When SnWO5 (Pm) (-2.4% uniaxial strain along [100]) is calculated with DFT-PBEsol, the lattice parameter a is 3.703 Å, the unit-cell edge length b is 3.778 Å, the lattice parameter c is 6.749 Å, the ρ is 6.768 g/cm³, the average nearest-neighbor distance is 1.902 Å and the shortest bond length from Sn to its first coordination sphere is 1.963 Å.
When ordered In0.5Ga0.5S0.5Se0.5 (P-6m2, hexagonal) (+1% biaxial strain in the (0001) plane) is calculated with PBE+D3(BJ), the lattice parameter a is 3.843 Å, the lattice parameter c is 15.91 Å, the ρ is 4.825 g/cm³, the average nearest-neighbor distance is 2.519 Å, the shortest bond length from In to its first coordination sphere is 2.619 Å and the maximum first-shell bond length around indium is 2.780 Å.
When Sr2CoSe3O9 (P-1, triclinic) is calculated with PBE+U, the lattice parameter a is 7.483 Å, the unit-cell edge length b is 7.778 Å and the lattice parameter c is 8.862 Å. In experiments on it, a = 7.326, b = 7.605, c = 8.734 Å (single crystal, single-crystal X-ray diffraction, on the paper's own axes).
When TiVSi2 (Cmmm, orthorhombic) (at 12 GPa) is calculated with DFT-PBE, the lattice parameter a is 3.404 Å, the unit-cell edge length b is 4.106 Å, the lattice parameter c is 7.361 Å, the ρ is 5.003 g/cm³, the average nearest-neighbor distance is 2.482 Å and the shortest bond length from Ti to its first coordination sphere is 2.556 Å.
We ran DFT-PBE on tantalum dioxyfluoride (TaO2F) (P4/mmm, tetragonal) (-2.4% uniaxial strain along [001]) and found that its lattice parameter a is 3.891 Å, its lattice parameter c is 4.010 Å, its ρ is 6.344 g/cm³, its average nearest-neighbor distance is 1.960 Å, its shortest bond length from F to its first coordination sphere is 2.005 Å and its maximum first-shell bond length around fluorine is 2.005 Å.
When W2MoReS8 (P3m1) (+1.2% uniaxial strain along [11-20]) is calculated with PBE+D3(BJ), the lattice parameter a is 3.154 Å, the lattice parameter c is 23.99 Å, the ρ is 7.234 g/cm³, the average nearest-neighbor distance is 2.399 Å, the shortest bond length from W to its first coordination sphere is 2.404 Å and the maximum first-shell bond length around tungsten is 2.414 Å.
When titanium orthosilicate (TiSiO4) (Cmmm, orthorhombic) (+1.5% biaxial strain in the (010) plane) is calculated with DFT-PBE, the lattice parameter a is 6.389 Å, the unit-cell edge length b is 6.343 Å, the lattice parameter c is 2.844 Å, the ρ is 4.032 g/cm³, the average nearest-neighbor distance is 1.862 Å and the shortest bond length from Ti to its first coordination sphere is 1.948 Å.
When PdAu (R-3m, rhombohedral) (+1.5% biaxial strain in the (0001) plane) is calculated with DFT-PBEsol, the lattice parameter a is 2.860 Å, the lattice parameter c is 13.52 Å, the ρ is 15.78 g/cm³, the average nearest-neighbor distance is 2.794 Å, the shortest bond length from Au to its first coordination sphere is 2.794 Å and the maximum first-shell bond length around gold is 2.860 Å.
When CsLuTi2O6 (Amm2, orthorhombic) (at 6 GPa) is calculated with DFT-r2SCAN, the lattice parameter a is 7.639 Å, the unit-cell edge length b is 5.586 Å, the lattice parameter c is 5.667 Å, the ρ is 6.861 g/cm³, the average nearest-neighbor distance is 2.007 Å and the shortest bond length from Cs to its first coordination sphere is 2.793 Å.
We ran PBE+D3(BJ) on ordered SnS1.5Se0.5 (P3m1, trigonal) and found that its lattice parameter a is 3.706 Å, its lattice parameter c is 11.68 Å, its ρ is 4.930 g/cm³, its average nearest-neighbor distance is 2.609 Å, its shortest bond length from S to its first coordination sphere is 2.590 Å and its maximum first-shell bond length around sulfur is 2.597 Å.
When H-lanthanum borate is calculated with DFT-PBE, the lattice parameter a is 4.189 Å, the unit-cell edge length b is 5.129 Å, the lattice parameter c is 6.429 Å, the ρ is 5.009 g/cm³, the average nearest-neighbor distance is 1.587 Å and the β (conventional cell) is 108.4 deg. Experimentally, LaBO3 (P21/m) has a = 6.348, b = 5.084, c = 4.186 Å (diffraction, on the paper's own axes) and a density of 5.12 g/cm³ (high-temperature monoclinic, X-ray density).
We ran DFT-PBEsol on PbHfO2S (P4/mmm) (at 5 GPa) and found that its lattice parameter a is 4.058 Å, its lattice parameter c is 5.019 Å, its ρ is 9.035 g/cm³, its average nearest-neighbor distance is 2.293 Å, its shortest bond length from O to its first coordination sphere is 2.029 Å and its maximum first-shell bond length around oxygen is 2.029 Å.
We ran r2SCAN+D3(BJ) on Mo3ReS8 (P-6m2, hexagonal) (at 1.5 GPa) and found that its lattice parameter a is 3.163 Å, its lattice parameter c is 23.98 Å, its ρ is 5.840 g/cm³, its average nearest-neighbor distance is 2.393 Å, its shortest bond length from Re to its first coordination sphere is 2.382 Å and its maximum first-shell bond length around rhenium is 2.382 Å.
We ran DFT-PBEsol on Pt7PdGeSi7 (Pm) (+1% biaxial strain in the (001) plane) and found that its lattice parameter a is 5.656 Å, its unit-cell edge length b is 3.629 Å, its lattice parameter c is 11.82 Å, its ρ is 11.92 g/cm³, its average nearest-neighbor distance is 2.430 Å and its shortest bond length from Si to its first coordination sphere is 2.406 Å.
We ran DFT-PBEsol on Mo5Ni (Cmmm, orthorhombic) (at 7.5 GPa) and found that its lattice parameter a is 3.167 Å, its unit-cell edge length b is 12.66 Å, its lattice parameter c is 4.259 Å, its ρ is 10.47 g/cm³, its average nearest-neighbor distance is 2.600 Å and its avg. NN distance at the Mo site (14 neighbors) is 2.825 Å.
When ordered Ga0.5Al0.5N (P3m1, trigonal) (at 2.5 GPa) is calculated with DFT-PBEsol, the lattice parameter a is 3.134 Å, the lattice parameter c is 10.14 Å, the ρ is 4.803 g/cm³, the average nearest-neighbor distance is 1.903 Å, the shortest bond length from Al to its first coordination sphere is 1.890 Å and the maximum first-shell bond length around aluminum is 1.900 Å.
When ordered Ge0.5Si0.5C (P-6m2, hexagonal) (+1% uniaxial strain along [0001]) is calculated with PBE+D3(BJ), the lattice parameter a is 3.161 Å, the lattice parameter c is 6.755 Å, the ρ is 3.543 g/cm³, the average nearest-neighbor distance is 1.825 Å, the shortest bond length from Si to its first coordination sphere is 1.825 Å and the maximum first-shell bond length around silicon is 1.825 Å.
When ordered Sc0.5In0.5N (I4_1/amd, tetragonal) (at 10 GPa) is calculated with DFT-PBEsol, the lattice parameter a is 4.507 Å, the lattice parameter c is 8.948 Å, the ρ is 6.863 g/cm³, the average nearest-neighbor distance is 2.195 Å, the shortest bond length from N to its first coordination sphere is 2.176 Å and the maximum first-shell bond length around nitrogen is 2.298 Å.
When Hf3Nb5N8 (Fmm2, orthorhombic) (+1.5% biaxial strain in the (001) plane) is calculated with DFT-PBEsol, the lattice parameter a is 6.102 Å, the unit-cell edge length b is 11.14 Å, the lattice parameter c is 10.32 Å, the ρ is 10.52 g/cm³, the average nearest-neighbor distance is 2.205 Å and the shortest bond length from N to its first coordination sphere is 2.190 Å.
When SrPb3 (Pm-3m, cubic) is calculated with DFT-PBE, the lattice parameter a is 5.047 Å, the ρ is 9.161 g/cm³ and the average nearest-neighbor distance is 3.569 Å.
When strontium nitride chloride (Sr2NCl) (R-3m, rhombohedral) is calculated with DFT-PBE, the lattice parameter a is 3.915 Å, the lattice parameter c is 21.33 Å, the ρ is 3.954 g/cm³, the average nearest-neighbor distance is 2.764 Å, the shortest bond length from N to its first coordination sphere is 2.633 Å and the maximum first-shell bond length around nitrogen is 2.633 Å. As measured, it has a = 3.889, c = 20.898 Å (diffraction).
We ran DFT-PBE on VNbS4 (Cmmm, orthorhombic) (+2% biaxial strain in the (001) plane) and found that its lattice parameter a is 8.471 Å, its unit-cell edge length b is 8.548 Å, its lattice parameter c is 3.274 Å, its ρ is 3.812 g/cm³, its average nearest-neighbor distance is 2.384 Å and its shortest bond length from Nb to its first coordination sphere is 2.425 Å.
When FeBiAsS (P4/nmm, tetragonal) is calculated with DFT-PBE, the lattice parameter a is 4.516 Å, the lattice parameter c is 8.409 Å, the ρ is 7.201 g/cm³ and the average nearest-neighbor distance is 2.593 Å.
We ran DFT-PBE on LaFe5Ga (Pnma, orthorhombic) and found that its lattice parameter a is 8.071 Å, its unit-cell edge length b is 5.010 Å and its lattice parameter c is 10.42 Å.
When CaMoO3 (Cmcm, orthorhombic) is calculated with DFT-PBEsol, the lattice parameter a is 2.913 Å, the unit-cell edge length b is 10.24 Å, the lattice parameter c is 7.420 Å, the ρ is 5.523 g/cm³ and the average nearest-neighbor distance is 2.079 Å. In the lab, CaMoO3 (perovskite type, Pnma) shows a density of 5.171 g/cm³ (X-ray cell volume).
When ordered HgS0.5Se0.25Te0.25 (P3m1, trigonal) (P3m1 order with 40% unlike pairs) is calculated with DFT-PBEsol, the lattice parameter a is 4.313 Å, the lattice parameter c is 14.19 Å, the ρ is 7.797 g/cm³ and the average nearest-neighbor distance is 2.598 Å.
When MnCo2B2O6 (Pnnm, orthorhombic) is calculated with PBE+U, the lattice parameter a is 4.619 Å, the unit-cell edge length b is 5.642 Å and the lattice parameter c is 8.470 Å.
When ordered Hf0.25Zr0.75O2 (Pmmm, orthorhombic) (at 3 GPa) is calculated with DFT-PBE, the lattice parameter a is 3.592 Å, the unit-cell edge length b is 5.080 Å, the lattice parameter c is 7.184 Å, the ρ is 7.349 g/cm³, the average nearest-neighbor distance is 2.198 Å and the shortest bond length from O to its first coordination sphere is 2.197 Å.
When LaCuPCl (R3m) is calculated with DFT-PBE, the lattice parameter a is 4.565 Å, the lattice parameter c is 21.44 Å, the ρ is 3.461 g/cm³ and the average nearest-neighbor distance is 2.321 Å.
We ran DFT-PBE on Ti4VCN4 (R3m, rhombohedral) (+0.5% uniaxial strain along [0001]) and found that its lattice parameter a is 2.992 Å, its lattice parameter c is 36.85 Å, its ρ is 5.412 g/cm³, its average nearest-neighbor distance is 2.107 Å, its shortest bond length from C to its first coordination sphere is 2.072 Å and its maximum first-shell bond length around carbon is 2.121 Å.
We ran DFT-PBE on orthorhombic zinc germanium nitride (Pna2_1, orthorhombic) and found that its lattice parameter a is 5.511 Å, its unit-cell edge length b is 6.496 Å, its lattice parameter c is 5.249 Å, its ρ is 5.869 g/cm³, its average nearest-neighbor distance is 1.919 Å and its shortest bond length from Zn to its first coordination sphere is 2.049 Å. Measurements on it find a = 5.454, b = 6.441, c = 5.194 Å (diffraction, on the paper's own axes).
When Rb2V2Zn5Sb2 (Cmcm) is calculated with DFT-PBE, the lattice parameter a is 10.67 Å, the unit-cell edge length b is 9.164 Å and the lattice parameter c is 12.22 Å.